Simulation summary

Q: What does GGA-PBE give for Au1 Ba1 Bi1 (P6₃/mmc, No. 194)?
A: The crystal density is 8.864 g/cm3, the mean nearest-neighbor separation is 3.156 Å, the lattice parameter along the a axis is 4.972 Å, the c lattice constant is 9.508 Å and the average distance d_avg from Au to the 3 nearest atoms is 2.871 Å.
Measurements on it find a = 4.886, c = 9.241 Å (diffraction).

Q: What does GGA-PBE give for CuNi (P4/mmm) (3 + 3 superlattice)?
A: The total magnetic moment per atom is 0.25 μB per atom.

Q: What does GGA-PBE give for ordered KCl₀.₅Br₀.₅ (R3̄m, No. 166)?
A: The ΔH_f is -1.92 eV per atom.

Task: estimate the r2SCAN meta-GGA result for a freestanding sheet of WS₂ (tungsten(IV) sulfide) (bilayer, parallel stacking, S over W).
Answer: computed bandgap energy 1.50 eV

Task: estimate the DFT-LDA result for ordered SnSSe₀.₅Te₀.₅ (P3m1, No. 156).
Answer: density of states N(E) averaged over approximately E_F ± 0.4 eV 0.274 states/eV per atom

Task: estimate the GGA-PBEsol result for Co1 Ni1 Pt2 (Pmmm, No. 47).
Answer: density of states N(E) averaged over approximately E_F ± 0.4 eV 1.278 states/eV per atom, degree of spin polarisation around E_F -40.33 % and largest on-site spin moment 1.885 Bohr magnetons

Task: estimate the r2SCAN meta-GGA result for Ag1 Au1 Cu1 In1 (Pmm2, No. 25) (superlattice period 2 + 2).
Answer: crystal density 11.69 g/cm3, mean nearest-neighbor separation 2.799 Å, lattice parameter along the a axis 4.604 Å, cell parameter along the b axis 12.41 Å, c lattice constant 4.803 Å and average distance d_avg from Ag to the 12 nearest atoms 2.906 Å

Task: estimate the SevenNet-0 (machine-learned potential) result for Al1 Ga1 In1 O6 Sc1 (R3, No. 146) (superlattice period 1 + 1).
Answer: elastic constant C44 62.72 GPa, largest normal-mode wavenumber at the simulation cell's Brillouin-zone center 636.0 cm-1, Voigt-Reuss-Hill Poisson ratio ν_VRH 0.310, polycrystalline P-wave velocity 6.928 km s⁻¹, polycrystalline transverse sound velocity 3.635 km s⁻¹ and Debye temperature from elastic constants 547.3 K

Q: What does DFT-LDA give for a sheet of NbSe2 (two layers, turned 180°, Se over a hollow)?
A: The electron work function is 5.83 eV.

Q: What does GGA-PBE give for ordered MgCu₂Sn₀.₅Si₀.₅ (P6̄m2, No. 187) (superlattice period 1 + 1)?
A: The computed bandgap energy is 0.00 eV.

Q: What does GGA-PBEsol give for As1 Ga3 P1 Sb1 (Pmm2, No. 25) (superlattice period 1 + 1)?
A: The ΔH_f is -0.23 eV per atom.

Task: estimate the r2SCAN meta-GGA result for ordered Ga₀.₇₅Al₀.₂₅P₀.₅Sb₀.₂₅As₀.₂₅ (Pm, No. 6) (superlattice period 2 + 2).
Answer: electron band mass 0.15 m_0

Task: estimate the rev-vdW-DF2 result for a freestanding sheet of PbBr₂ (plumbous bromide) (bilayer, parallel stacking, Br over Pb).
Answer: adhesion energy between the two layers 0.161 J/m2

Q: What does HSE06 hybrid DFT give for Mg2CdZnSe2S2 (C2/m) (2 + 2 superlattice)?
A: The computed bandgap energy is 1.49 eV.

Task: estimate the GGA-PBE result for MnP-type palladium monosilicide (Pnma, No. 62).
Answer: density of states N(E) averaged over approximately E_F ± 0.4 eV 0.264 states/eV per atom

Q: What does HSE06@PBE give for ordered W₀.₅Mo₀.₅Se₀.₅S₀.₅Te (P3m1, No. 156) (superlattice period 2 + 2)?
A: The computed bandgap energy is 0.74 eV.

Q: What does PBE+D3(BJ) give for ordered MoSTe₀.₅Se₀.₅ (R3m, No. 160) (superlattice period 2 + 2)?
A: The compression modulus is 60 GPa.

Task: estimate the rev-vdW-DF2 result for FeB (iron monoboride) (Cmcm, No. 63).
Answer: density of states N(E) averaged over approximately E_F ± 0.4 eV 0.797 states/eV per atom, degree of spin polarisation around E_F -47.66 % and largest on-site spin moment 1.335 Bohr magnetons
Experiment gives FeB (Pnma) an ordered moment of 1.1 μB (for Fe, 4 K, magnetisation).

Task: estimate the DFT-LDA result for Be1 Fe1 Ni1 Si1 (F4̄3m, No. 216).
Answer: density of states N(E) averaged over approximately E_F ± 0.4 eV 0.463 states/eV per atom

Task: estimate the r2SCAN meta-GGA result for ordered In₀.₇₅Ga₀.₂₅Te₀.₅Se₀.₅ (P3m1, No. 156) (remark: doubtful: it includes the strain energy of another functional's geometry).
Answer: ΔH_f -0.52 eV per atom

Q: What does PBE+D3(BJ) give for a freestanding sheet of Bi1 S1 Sb1 Te2 (bilayer, parallel stacking, Te over S) (remark: doubtful)?
A: The CBM depth below vacuum is 5.60 eV.

Task: estimate the r2SCAN+D3(BJ) result for ordered In₀.₇₅Ga₀.₂₅Te₀.₅S₀.₅ (P3m1, No. 156).
Answer: crystal density 5.126 g/cm3, mean nearest-neighbor separation 2.637 Å, lattice parameter along the a axis 4.034 Å, c lattice constant 16.86 Å and average distance d_avg from Te to the 3 nearest atoms 2.717 Å

Task: estimate the DFT-LDA result for AlAsS2Se2 (P-4).
Answer: harmonic mean of the directional hole effective masses 0.625 m_0

Q: What does DFT-LDA give for Pb1 S1 Sn1 Te1 (P4/mmm, No. 123)?
A: The volume is 28.3 Å³/atom.

Q: What does optB86b-vdW give for CuAu-ordered In₀.₅Ga₀.₅Sb (superlattice period 1 + 1) (remark: doubtful)?
A: The Voigt–Reuss–Hill shear modulus is 21.62 GPa, the Hill Young's modulus E_H is 55.63 GPa, the Voigt-Reuss-Hill Poisson ratio ν_VRH is 0.287, the calculated Vickers hardness (empirical relation) is 3.265 GPa, the polycrystalline P-wave velocity is 3.628 km s⁻¹ and the polycrystalline transverse sound velocity is 1.984 km s⁻¹.

Task: estimate the DFT-LDA result for Al1 In1 N6 Sc4 (Pmmm, No. 47) (superlattice period 1 + 1) (remark: doubtful: it includes the strain energy of another functional's geometry).
Answer: ΔH_f -1.77 eV per atom

Q: What does rev-vdW-DF2 give for HfZrTaNbSe8 (Pm) (2 + 2 superlattice)?
A: The ΔH_f is -1.06 eV per atom.

Task: estimate the PET-MAD-S 1.6+D3(BJ) (machine-learned potential) result for cubic SrF2 (Fm-3m).
Answer: ΔH_f -4.31 eV per atom
Measurements on it find a formation enthalpy of -1216.3 kJ/mol (298 K).

Task: estimate the vdW-DF-C09 result for a freestanding sheet of Cl1 Cr1 P1 (remark: doubtful: it includes the strain energy of another functional's geometry).
Answer: ΔH_f -0.30 eV per atom

Task: estimate the GGA-PBE result for GaAs (gallium monoarsenide).
Answer: volume 23.7 Å³/atom
Experiment gives GaAs (F-43m) a volume of 22.59 Å³/atom (diffraction).

Q: What does GGA-PBE give for a freestanding sheet of FeBr₂ (iron dibromide) (remark: doubtful: it includes the strain energy of another functional's geometry)?
A: The ΔH_f is -0.53 eV per atom.

Task: estimate the GFN1-xTB (tight binding) result for ordered AlAs₀.₅P₀.₅ (P4̄m2, No. 115) (superlattice period 1 + 1).
Answer: volume 21.4 Å³/atom